Formula; Space group; Theory; Result; expt.
CsAuGe₂Cl₆; Pa-3; r²SCAN; calculated least direct gap 3.48 eV; -
Mg₂Cd₈Sb₃As₁₇; C2; HSE; calculated least direct gap 1.26 eV; -
KSnSb; P6₃mc; HSE; "calculated least direct gap 0.79 eV; density 4.20 g/cm³; energy above competing phases -37 meV/atom"; -
tellurium dioxide; Fdd2; HSE; "calculated least direct gap 5.24 eV; density 5.38 g/cm³; energy above competing phases 33 meV/atom"; "TeO2 (alpha-TeO2 (paratellurite), P41212): smallest direct gap 3.79 eV (powder, diffuse reflectance spectroscopy); TeO2 (α (paratellurite), P41212): density 6 g/cm³ (single crystal)"
Sr2AuSb; Fm-3m; r²SCAN; calculated least direct gap 1.05 eV; -
Mg₃Ga₃N₅; P2₁/c; HSE; "calculated least direct gap 2.41 eV; calculated band gap with spin-orbit coupling 2.41 eV; density 4.50 g/cm³; energy above competing phases 29 meV/atom"; -
Ca3Ga2Si3O12; Ia-3d; HSE; calculated least direct gap 6.44 eV; -
Mg₁₈O₁₇(O₂); P-3m1; HSE; "calculated least direct gap 5.46 eV; density 3.57 g/cm³; energy above competing phases 24 meV/atom"; -
CoIr₂Se₄; Fd-3m; HSE; calculated least direct gap 1.36 eV; -
vanadyl molybdate; P4/nmm; HSE; "calculated least direct gap 3.31 eV; density 3.67 g/cm³; energy above competing phases -39 meV/atom"; VMoO5 (P4/n): optical gap 0.9 eV (direct allowed plot, lower of two edges, photoacoustic spectroscopy)
HfNb₂ON₄; Cmc2₁; r²SCAN; calculated least direct gap 1.75 eV; -
MgTeO₄; Cmmm; HSE; "calculated least direct gap 2.94 eV; calculated band gap with spin-orbit coupling 2.95 eV; density 5.37 g/cm³; energy above competing phases 20 meV/atom"; -
B₂₁O₂₄N₅; R32; HSE; "calculated least direct gap 6.35 eV; density 1.24 g/cm³; energy above competing phases 30 meV/atom"; -
CsCl-type cesium fluoride; -; HSE; calculated least direct gap 8.01 eV; -
Ac₃SbO₃; Pnma; HSE; calculated least direct gap 1.09 eV; -
orthorhombic zinc germanium nitride; -; HSE; "calculated least direct gap 3.25 eV; calculated band gap with spin-orbit coupling 3.25 eV"; band gap 3.42 eV (powder), band gap 3.2 eV